Simulation summary

With RPBE, we obtain for tetragonal rutile SnO2 a compressional wave velocity v_p of 6.41 km/s, a transverse sound velocity of 3.55 km/s and a Debye temperature of 490 K. Experiment gives SnO2 (P42/mnm) a longitudinal speed of sound of 7.14 km/s (rutile, polycrystal), a transverse speed of sound of 3.809 km/s (single crystal, Voigt-Reuss-Hill average of ultrasonic elastic constants) and a Debye temperature of 563 K (rutile). With revPBE, we obtain for CsOs2O6 (Fd-3m, cubic) a compressional wave velocity v_p of 5.68 km/s, a transverse sound velocity of 3.34 km/s and a Debye temperature of 444 K. In the lab, CsOs2O6 (Fd-3m) shows a Debye temperature of 232 K (β-pyrochlore). Calculations on L10 PtHg with LAK yield a compressional wave velocity v_p of 2.89 km/s, a transverse sound velocity of 1.22 km/s and a Debye temperature of 153 K. As measured, PtHg (tetragonal, P4/mmm) has a Debye temperature of 206 K (from recoil-free fraction, in two-phase PtHg/Hg2Pt sample, 199Hg Mössbauer spectroscopy). Calculations on berthierite (FeSb2S4) with AM05 yield a compressional wave velocity v_p of 4.27 km/s, a transverse sound velocity of 2.42 km/s and a Debye temperature of 297 K. Experiment gives it a Debye temperature of 247 K (orthorhombic berthierite, ceramic, calorimetric, heat capacity below 6 K). Calculations on LaNiC2 (Amm2, orthorhombic) with PBE+D3 yield a compressional wave velocity v_p of 6.11 km/s, a transverse sound velocity of 3.49 km/s and a Debye temperature of 480 K. As measured, it has a Debye temperature of 445 K (orthorhombic Amm2, calorimetric, low-temperature specific heat). With r2SCAN+D3, we obtain for zinc-blende BP (F-43m) a compressional wave velocity v_p of 11.7 km/s, a transverse sound velocity of 7.67 km/s and a Debye temperature of 1104 K. As measured, BP (F-43m) has a Debye temperature of 1025 K (zincblende). With rVV10, we obtain for Yb (Fm-3m, cubic) a compressional wave velocity v_p of 2.13 km/s, a transverse sound velocity of 1.15 km/s and a Debye temperature of 104 K. As measured, Yb (fcc, Fm-3m) has a longitudinal speed of sound of 1820 m/s. As measured, Yb (phase not stated) has a Debye temperature of 120 K (low-temperature limit, approximate). With LAK, we obtain for YAB (YAl3(BO3)4) (R32) a compressional wave velocity v_p of 9.45 km/s, a transverse sound velocity of 5.04 km/s and a Debye temperature of 793 K. Experimentally, it has a Debye temperature of 820 K (calorimetric, approximate value, from 1.5-25 K data, specific heat). Calculations on zincblende HgSe with r2SCAN+rVV10 yield a compressional wave velocity v_p of 2.96 km/s, a transverse sound velocity of 1.25 km/s and a Debye temperature of 135 K. In experiments on HgSe (F-43m), the Debye temperature is 151 K (zincblende, from elastic constants, low-temperature limit). With LAK, we obtain for H-phase Ti2CS a compressional wave velocity v_p of 8.98 km/s, a transverse sound velocity of 5.52 km/s and a Debye temperature of 775 K. Experiment gives it a longitudinal speed of sound of 8180 m/s (polycrystal), a transverse speed of sound of 5248 m/s (polycrystal) and a Debye temperature of 611 K (211 MAX phase, calorimetric). With revTPSS, we obtain for Si a compressional wave velocity v_p of 8.75 km/s, a transverse sound velocity of 5.20 km/s and a Debye temperature of 628 K. When it is measured, the longitudinal speed of sound is 8.97 km/s, the transverse speed of sound is 5.35 km/s (298 K, isotropic average from elastic moduli) and the Debye temperature is 645 K (diamond, 300 K). With DFT-r2SCAN, we obtain for LaV2Al20 (Fd-3m, cubic) a compressional wave velocity v_p of 7.40 km/s, a transverse sound velocity of 4.41 km/s and a Debye temperature of 570 K. Experiment gives it a Debye temperature of 430 K (CeCr2Al20-type cubic, powder, calorimetric, heat capacity). Calculations on Th3P4-type La3Se4 with DFT-r2SCAN yield a compressional wave velocity v_p of 3.92 km/s, a transverse sound velocity of 1.89 km/s and a Debye temperature of 211 K. As measured, it has a Debye temperature of 201 K (calorimetric, low-temperature heat capacity). With DFT-r2SCAN, we obtain for C15 HfZn2 a compressional wave velocity v_p of 4.62 km/s. Calculations on ZnTe with LAK yield a compressional wave velocity v_p of 3.86 km/s, a transverse sound velocity of 2.16 km/s and a Debye temperature of 227 K. As measured, it has a longitudinal speed of sound of 3.8 km/s (298 K) and a Debye temperature of 225 K (from low-temperature elastic constants, on a single crystal). Calculations on Ru with SCAN yield a compressional wave velocity v_p of 7.17 km/s, a transverse sound velocity of 4.16 km/s and a Debye temperature of 579 K. Measurements on it find a longitudinal speed of sound of 6728 m/s (polycrystal, 293 K), a transverse speed of sound of 3.93 km/s (single crystal, 295 K) and a Debye temperature of 580 K (A3).